AgAuCu2Co2Sn2 in Pmmm, #47 (2 + 2 superlattice) was studied in HISS (remark: doubtful: the cell isn't fully relaxed), where its volume equals 16.0 Å³ per atom. Within WC, FeCo3Ga2 in Cmmm, #65 is found to have a net moment of 0.86 μB per atom. Within r2SCAN-L, A15 V3Ga is found to have a density of states within about 0.4 eV of the Fermi level of 1.450 states/eV per atom. Nb2Fe3Pt3 in Pmmm, #47 was studied in MACE-MPA-0 (machine-learned potential), where its energy of formation equals -0.37 eV per atom. HfZr2AlN in Cmcm, #63 was studied in DFT (PBEsol), where its density of states within about 0.4 eV of the Fermi level equals 0.579 states/eV per atom. Within MACE-MPA-0 (machine-learned potential), Rh4Cu in I4/mmm, #139 is found to have an elastic constant C44 of 139.7 GPa, a highest zone-centre vibration of the computed cell of 215.0 cm⁻¹, a Poisson's ratio (Hill average) of 0.297, a longitudinal speed of sound in a polycrystal of 5.592 km/s, a transverse speed of sound in a polycrystal of 3.004 km/s and an elastic Debye temperature of 417.0 K. VPdIr4 in C2/m, #12 was studied in MACE-MPA-0 (machine-learned potential), where its shear modulus (Hill average) equals 154.6 GPa, its Young's modulus (Hill average) equals 397.7 GPa, its highest zone-centre vibration of the computed cell equals 196.6 cm⁻¹, its Poisson's ratio (Hill average) equals 0.287, its longitudinal speed of sound in a polycrystal equals 5.362 km/s and its transverse speed of sound in a polycrystal equals 2.932 km/s. Within DFT (r2SCAN), Ag4Pb2Se3S3 in Cm, #8 (2 + 2 superlattice) is found to have an energy of formation of -0.17 eV per atom. Within DFT (PBEsol), chalcopyrite ZnSnP2 in I-42d, #122 is found to have a computed band gap of 0.81 eV. Experiment gives ZnSnP2 (I-42d) a band gap of 1.45 eV (chalcopyrite, 300 K, direct, undoped). Within hybrid DFT (HSE06), MoPtSi in Pnma, #62 is found to have a volume of 14.3 Å³ per atom. MoCoNi3 in Cm, #8 was studied in hybrid DFT (HSE06) (remark: doubtful: it includes the strain energy of another functional's geometry), where its energy of formation equals 0.07 eV per atom. Ti3Ag in Pm-3n, #223 was studied in EAM (force field), where its volume equals 18.3 Å³ per atom. Measurements on Ti3Ag (P4/mmm) find a volume of 17.31 Å³/atom (diffraction). Within r2SCAN+D3(BJ), GeS2 in P21/c is found to have a volume of 24.1 Å³ per atom. Measurements on GeS2 (I-42d) find a volume of 22.88 Å³/atom (diffraction). YInCO in P6_3mc, #186 was studied in MACE-MPA-0 (machine-learned potential), where its volume equals 16.5 Å³ per atom. Within r2SCAN+rVV10, LiCo2Si in Fm-3m is found to have a volume of 9.8 Å³ per atom. CdTiGa2 in P4/mmm, #123 was studied in DFT (r2SCAN), where its volume equals 16.7 Å³ per atom. MnPtNi6 in P4/mmm (2 + 2 superlattice) was studied in hybrid DFT (HSE06), where its density of states within about 0.4 eV of the Fermi level equals 0.349 states/eV per atom, its spin polarisation near the Fermi level equals -35.04 % and its largest spin moment on one atom equals 3.873 μB. Cs2Tl2NiPdSe4 in Pmm2, #25 (1 + 1 superlattice) was studied in r2SCAN-L, where its mean electron mass equals 0.74 electron masses. TiWCoAg in Pm, #6 was studied in DFT (PBEsol), where its energy of formation equals 0.12 eV per atom. Within DFT (r2SCAN), Pd3CuIn in C2/c, #15 is found to have a lattice constant a of 4.648 Å, a lattice constant b of 14.48 Å, a lattice constant c of 4.653 Å, a density of 10.87 g/cm³, a mean distance to the nearest neighbour of 2.692 Å and a β of the conventional cell of 103.8 °. NbWFe2Co8 in P-4m2, #115 (1 + 1 superlattice) was studied in mBEEF (remark: doubtful: it includes the strain energy of another functional's geometry), where its energy of formation equals 0.00 eV per atom. Within r2SCAN+rVV10, ZrSeS in R3m, #160 (4 + 4 superlattice) is found to have a volume of 24.5 Å³ per atom. Within hybrid DFT (HSE06), Ba2Sr2SbBiO in I4mm, #107 (1 + 1 superlattice) is found to have a density of 5.423 g/cm³, a mean distance to the nearest neighbour of 2.880 Å, a lattice constant a of 5.148 Å, a lattice constant c of 18.41 Å, a mean distance from Ba to its nearest neighbour of 2.620 Å and a mean distance from Sr to its nearest neighbour of 2.843 Å. Sc2Ti2GaGe in P4mm, #99 (1 + 1 superlattice) was studied in DFT-LDA (remark: doubtful: it includes the strain energy of another functional's geometry), where its energy of formation equals -0.61 eV per atom.